Formula & Space group & System & Method & Remark & Theoretical bandgap energy [eV] & experiment \\
\hline
Ru₃Co₂Ni & P3̄m1, #164 & fixed Fe₃Co₂Ni cell & optB86b-vdW & - & 0.00 & - \\
CNH₆F & - & sheet & rev-vdW-DF2 & doubtful & 6.08 & - \\
InGa3N4 & Pmn21 & - & DFT-PBEsol & - & 1.00 & In0.25Ga0.75N (alloy, wurtzite, P63mc): band gap 2.71 eV (film, spectroscopic ellipsometry) \\
β-Ge3N4 & P63/m & - & DFT-PBE & - & 2.03 & - \\
LiAlSn2O6 & P4/mmm & - & DFT-PBEsol & - & 0.00 & - \\
TaNbS₅ & Imma, #74 & P = 0.5 GPa & DFT-PBE & - & 0.00 & - \\
ScAl2N3 & P3m1 & +2% biaxial strain in the (0001) plane, other dimensions held & revTPSS & - & 2.78 & - \\
In₂AlAsSb₂ & P3m1, #156 & P = 4 GPa & PBE0 & - & 0.95 & - \\
rutile TiO2 & P42/mnm & - & GW (G0W0 from PBE) & - & 3.10 & band gap 3.03 eV (rutile, direct forbidden) \\
Ga₃PAs₂ & Pmm2, #25 & +2% isotropic strain within the (100) plane & HSE06@PBE & - & 1.32 & - \\
Eu₂STe & P4/mmm, #123 & +2% uniaxial strain parallel to [001] & DFT-PBE & - & 0.00 & - \\
SnGeSi₂O₈ & Pm, #6 & +1% isotropic strain within the (001) plane & DFT (r2SCAN) & - & 2.91 & - \\
HfZr₃O₈ & P4̄m2, #115 & +3% biaxial strain parallel to (001), zero out-of-plane strain & BLYP & - & 3.61 & - \\
Pt₄GeSi₃ & R3m, #160 & - & vdW-DF-C09 & - & 0.00 & - \\
HfTa₂Si₆ & C222, #21 & - & WC & - & 0.00 & - \\
wurtzite BAs & P63mc & - & PBE0 & - & 2.55 & BAs (zincblende, F-43m): band gap 1.83 eV (single crystal, UV-Vis transmission) \\
strontium carbonate & Pnma, #62 & - & DFT (LDA) & - & 4.36 & - \\
t-platinum dibismuthide & - & - & WC & - & 0.00 & band gap 0 eV (trigonal layered, metallic, no gap) \\
LiI & P63/mmc & - & HSE06@PBE & - & 5.18 & LiI (NaCl structure, Fm-3m): band gap 6.1 eV \\
Ga₅P₃As₂ & R3m, #160 & +2.4% isotropic strain within the (0001) plane & HSEsol & - & 1.28 & unstrained GaAs0.4P0.6 (alloy, F-43m): band gap 2.1 eV (300 K) \\
SC16 gallium(III) arsenide & Pa3̄, #205 & +1.5% isotropic strain within the (111) plane & PBE+D3(BJ) & - & 0.00 & unstrained GaAs (cubic, F-43m): band gap 1.42 eV (direct) \\
Ge₇Si & P3m1, #156 & -0.5% isotropic strain within the (0001) plane & PBE0 & - & 1.20 & - \\
InGaAl₂O₆ & R3, #146 & uniaxial ε_[112̄0] = +3%, ε_⊥ = 0 & DFT-PBEsol & - & 2.78 & - \\
TiSi2O6 & C222 & +1% biaxial strain in the (001) plane & DFT (LDA) & - & 4.23 & - \\
Ni₄AlAs₃ & P6̄m2, #187 & -0.5% uniaxial strain parallel to [0001] & DFT-PBE & - & 0.00 & - \\
cinnabar (mercuric sulfide) & - & -2% isotropic strain within the (0001) plane & hybrid DFT (HSE06) & - & 1.84 & unstrained HgS (cinnabar (alpha), P3121): band gap 2.1 eV (direct) \\
Zn₂SnGeN₄ & Pc, #7 & uniaxial ε_[001] = +1.5%, ε_⊥ = 0 & HSE06@PBE & - & 1.83 & - \\
MgSc2S4 & Fd-3m & - & hybrid DFT (HSE06) & - & 2.62 & band gap 3.0 eV (powder, 300 K, optical) \\
Fe7Ni & C2/m & +1.6% uniaxial strain along [100], other dimensions held & DFT-PBE & - & 0.00 & - \\
K₂CdSe₂O₆ & R3̄m, #166 & - & DFT (r2SCAN) & - & 4.62 & band gap 4.77 eV (powder, UV-vis diffuse reflectance) \\
K₃NbO₈ & I4̄2m, #121 & fixed Rb₃NbO₈ cell & HSE06@PBE & - & 5.03 & - \\
wurtzite ZnO & P63mc & +2.4% uniaxial strain along [0001] & DFT (r2SCAN) & - & 1.18 & unstrained ZnO (wurtzite, P63mc): band gap 3.2 eV \\